## B19 TiPt [Pmma]
SCAN results
V/N: 15 Å^3/atom
observed: TiPt (Pm-3m): volume = 16.26 Å³/atom (diffraction)

## BiTeCl [P6$_{3}$mc]
AM05 results
remark: it relaxed far from the starting structure
V/N: 47 Å^3/atom

## NdIr$_{2}$ [Fd$\bar{3}$m]
HSE06+D3 results
V/N: 18 Å^3/atom
observed: volume = 18.33 Å³/atom (diffraction)

## Co3O4 [Fd-3m]
PBE results
V/N: 10 Å^3/atom
observed: volume = 9.37 Å³/atom (diffraction)

## olivine LiFePO$_{4}$
r2SCANh results
V/N: 10 Å^3/atom
observed: volume = 10.39 Å³/atom (293 K, diffraction)

## ZrTe$_{3}$O$_{8}$ [Ia$\bar{3}$]
r2SCAN+rVV10 results
V/N: 15 Å^3/atom
observed: volume = 15.06 Å³/atom (293 K, diffraction)

## beta-NbPt$_{3}$
optB86b-vdW results
V/N: 16 Å^3/atom
observed: volume = 15.35 Å³/atom (diffraction)

## SrMg3SiN4 [I41/a]
HSE06 results
V/N: 12 Å^3/atom
observed: volume = 12.40 Å³/atom (293 K, diffraction)

## TiAu$_{2}$ [I4/mmm]
revPBE results
V/N: 18 Å^3/atom
observed: volume = 16.74 Å³/atom (diffraction)

## Cs$_{2}$CdGe$_{3}$S$_{8}$ [P2$_{1}$2$_{1}$2$_{1}$]
PBE0 results
V/N: 31 Å^3/atom
observed: volume = 28.32 Å³/atom (293 K, diffraction)

## rock-salt SrSe
vdW-DF2 results
V/N: 33 Å^3/atom
observed: volume = 30.23 Å³/atom (diffraction)

## In$_{6}$S$_{7}$ [P2$_{1}$/m]
r2SCAN+D4 results
V/N: 23 Å^3/atom
observed: volume = 22.86 Å³/atom (diffraction)